First-principles data

With DFT (PBEsol), we obtain for NbHfCN (space group R3m) (on the lattice of VHfCN) a D(E) averaged from about 0.2 eV below to about 0.2 eV above EF of 0.290 states/eV per atom and an average vF of 7.537 10⁵ m/s.
As measured, Tl2As2SnS6 (P-3) has a band gap of 1.68 eV (powder, diffuse reflectance). Calculations on Tl2As2SnS6 (space group P-3, trigonal) with GW (G0W0@PBE) yield a theoretical Eg^dir of 1.888 eV.